Cu2CdSiS4 (Pc)
functional: r2SCAN+rVV10
cell volume per atom: 18.9 Å3/atom
observed: Cu2CdSiS4 (Pmn21): volume 19.24 Å³/atom (diffraction)